DFT results

monoclinic ordered BaAs₀.₅P₂.₅ in Cm, No. 8 / r2SCAN+rVV10 / net magnetic moment: 0.00 μB/atom
Cs6SnI2 in P4/mnc / PBE / formation energy: -0.61 eV/atom
B20 PtAl in P213 / r2SCAN / theoretical band gap: 0.00 eV; vs observed: band gap = 0 eV (cubic chiral B20 (FeSi type), metallic, no gap)
tetragonal Eu-Pd-Au-Ga compound Eu₂Pd₃AuGa₄ in P4̄m2, No. 115 / r2SCAN (remark: the magnetic order is undecided) / largest atomic moment: 6.82 μB / magnetisation: 0.00 T / size of the spin polarisation at Fermi level: 0.0 % / lead of parallel spins over the best other order: -1 meV per magnetic atom
CoP4 in P21/c / r2SCAN / formation energy: -0.30 eV/atom
tetragonal Mn-Rh-Pt compound Mn₂RhPt in I4/mmm, No. 139 / r2SCAN / density: 11.93 g/cm³ / energy above competing phases: 2 meV/atom / cohesive energy: 4.99 eV/atom / states at Fermi level: 1.01 per eV per atom
triclinic RbAs₃O₄Cl₂ in P1, No. 1 / r2SCANh / formation energy: -1.38 eV/atom
rhombohedral La-Co compound LaCo₂ in R3m, No. 160 / r2SCAN / density: 8.48 g/cm³ / cohesive energy: 4.39 eV/atom / states at Fermi level: 0.57 per eV per atom
rhombohedral ordered Na₀.₈Li₀.₂F in R3̄m, No. 166 / DD-r2SCANH / excess of the least direct gap over the band gap by DD-r2SCANH: 0.00 eV
rhombohedral disodium hexachloropalladate in R3̄, No. 148 / r2SCAN / formation energy: -1.26 eV/atom
tetragonal strontium manganese ruthenium germanide (Sr₂MnRuGe₂) in P4/nmm, No. 129 / r2SCAN / largest atomic moment: 4.02 μB / magnetisation: 0.00 T / size of the spin polarisation at Fermi level: 0.0 % / lead of parallel spins over the best other order: -290 meV per magnetic atom
tetragonal ThCl₂F₂ in I4/m, No. 87 / r2SCAN+rVV10 / shear modulus: 15 GPa / Young's modulus: 39 GPa
Cs3LaBr6 in P21/c / HSE06 / theoretical band gap: 5.79 eV
monoclinic auric fluoride in C2/c, No. 15 / r2SCAN+rVV10 / net magnetic moment: 0.00 μB/atom
orthorhombic barium chromium nitride (Ba₃Cr₃N₈) in Cmm2, No. 35 / r2SCAN / net magnetic moment: 0.00 μB/atom
monoclinic AlBC in P2₁/m, No. 11 / PBE / net magnetic moment: 0.00 μB/atom
Ru2Al3 in P-3m1 / r2SCAN / net magnetic moment: 0.00 μB/atom
tetragonal LaMoN₃H₂ in P4mm, No. 99 / r2SCAN / volume: 10.6 Å³/atom
hexagonal zirconium antimonide (Zr₄Sb₅) in P6₃/mcm, No. 193 / r2SCAN+rVV10 / volume: 23.1 Å³/atom
tetragonal Ca-Mn-Fe-Sn compound Ca₂MnFeSn₂ in P4̄m2, No. 115 / r2SCAN / volume: 24.5 Å³/atom
monoclinic La(SeO₄)Br in C2/m, No. 12 / r2SCAN / density: 4.58 g/cm³ / energy above competing phases: 15 meV/atom / cohesive energy: 4.59 eV/atom
cubic indium titanium bromide (In₂TiBr₆) in Fm3̄m, No. 225 / r2SCAN+rVV10 / volume: 29.5 Å³/atom
Li3NbO4 in P-43m / HSE06 / theoretical band gap: 7.03 eV
4H-cadmium dibromide / HSE06 / theoretical least direct gap: 4.06 eV; vs observed: CdBr2 (R-3m): band gap = 4.5 eV
monoclinic Cd₂AsBr₂ in P2₁/c, No. 14 / HSE06 / theoretical least direct gap: 2.07 eV
monoclinic sodium chromium selenide (Na₂CrSe₂) in C2/m, No. 12 / r2SCAN / largest atomic moment: 3.51 μB / magnetisation: 0.00 T / lead of parallel spins over the best other order: -11.1 meV per magnetic atom
double perovskite Ca₂MnWO₆ / r2SCAN / formation energy: -2.79 eV/atom
orthorhombic cesium silver tantalum sulfide (CsAg₂TaS₄) in Ama2, No. 40 / r2SCAN+rVV10 / density: 4.85 g/cm³ / energy above competing phases: -1 meV/atom / cohesive energy: 4.38 eV/atom
NaMn2AcO6 in Fm-3m / r2SCAN / largest atomic moment: 2.37 μB / magnetisation: 0.00 T / lead of parallel spins over the best other order: -111 meV per magnetic atom
orthorhombic manganese tantalum nitride (MnTa₄N₅) in Cmcm, No. 63 / r2SCAN / net magnetic moment: 0.00 μB/atom
tetragonal copper nickel sulfide (Cu₃NiS₄) in I4̄2m, No. 121 / r2SCAN / formation energy: -0.32 eV/atom
tetragonal terbium rhodium silicide (TbRh₂Si₂) in I4/mmm, No. 139 / PBE / density: 8.46 g/cm³ / energy above competing phases: -89 meV/atom / states at Fermi level: 0.47 per eV per atom